Crystal & Space group & Case & Theory & Remark & Result & measured \\
\hline
PdAgO3 & Cmmm & neutral O vacancy (3-fold site), 30-atom cell & HSEsol & - & density of states N(E) averaged over approximately E$_F$ ± 0.4 eV 0.246 states/eV per atom & - \\
Sr$_4$HgPb$_2$ & R$\bar{3}$m, rhombohedral & (11$\bar{2}$0) surface plane, d$_{slab}$ = 8.5 Å & DFT-HSE06 & - & theoretical direct gap E$_g$,dir 0.155 eV & - \\
Ba2CdZnO2S2 & P3m1 & (11-20) surface, 6.1 Å film & DFT-HSE06 & - & theoretical energy band gap 3.29 eV & - \\
AgInSn$_3$ & C2/m, monoclinic & (1 1 0) surface plane, d$_{slab}$ = 12.7 Å & r²SCAN+SOC & doubtful: it includes the strain energy of another functional's geometry & specific surface energy 0.41 J/m² & - \\
TiRhCu & I4mm & (110) surface, 6.7 Å film & DFT-HSE06 & - & electron work function 4.44 eV & - \\
ScCo$_2$Al & Pm$\bar{3}$m, cubic & - & DFT-HSE06 & - & volume 12.9 A^3/atom & - \\
Zr$_3$TaC$_2$N$_2$ & R$\bar{3}$m, rhombohedral & (11$\bar{2}$0) surface plane, d$_{slab}$ = 8.0 Å & DFT-r2SCAN & - & average nearest-neighbor distance 2.174 Å; film thickness (nucleus to nucleus) 6.397 Å; min. internuclear distance 2.061 Å & - \\
Sb2S3 & - & neutral Sb-on-S antisite (2-fold site) in a sheet, 30-atom cell & DFT-r2SCAN & - & total spin magnetic moment of the cell 1 Bohr magnetons; highest spin moment of any atom 0.301 Bohr magnetons & - \\
CoNi$_3$Al$_3$ & Imm2, orthorhombic & - & EAM (force field) & doubtful: it relaxed to a cell whose proportions differ from the given one's by over 8% & volume 13.4 A^3/atom & - \\
CuBiO$_3$ & - & (100) slab, approximately 10 Å thick, indexed in the ordered unit cell, with As on the outermost Bi sites & DFT-HSE06 & - & VBM depth below vacuum 6.75 eV & - \\
Ba$_2$Al$_4$Si$_3$Ge & C222, orthorhombic & Sn$_\text{Si}$ (5-fold site), site fraction 1/9 & DFT-PBEsol & - & density of states N(E) averaged over approximately E$_F$ ± 0.4 eV 0.350 states/eV per atom & - \\
SrIrSi & P4/nmm, tetragonal & (1 0 0) surface plane, d$_{slab}$ = 12.2 Å & DFT-HSE06 & - & theoretical energy band gap 0.00 eV & - \\
TaMoS$_3$Se & P1, triclinic & W$_\text{Mo}$ (next to 3 S and 3 Se), site fraction 1/4 & rVV10 & - & substitutional energy 0.30 eV & - \\
Sr3Cr2O8 & C2 & - & DFT-r2SCAN & - & volume 13.8 A^3/atom & Sr3Cr2O8 (R-3m): volume = 13.89 Å³/atom (diffraction) \\
NiAl$_7$ & Fm$\bar{3}$m, cubic & Co$_\text{Ni}$, site fraction 1/4 & r²SCAN-L & - & substitutional energy 0.30 eV & - \\
In$_4$AlSb$_5$ & F222, orthorhombic & Si$_\text{In}$ (site 2 of 2), site fraction 1/12 & DFT (LDA) & doubtful: it includes the strain energy of another functional's geometry & substitutional energy 1.34 eV & - \\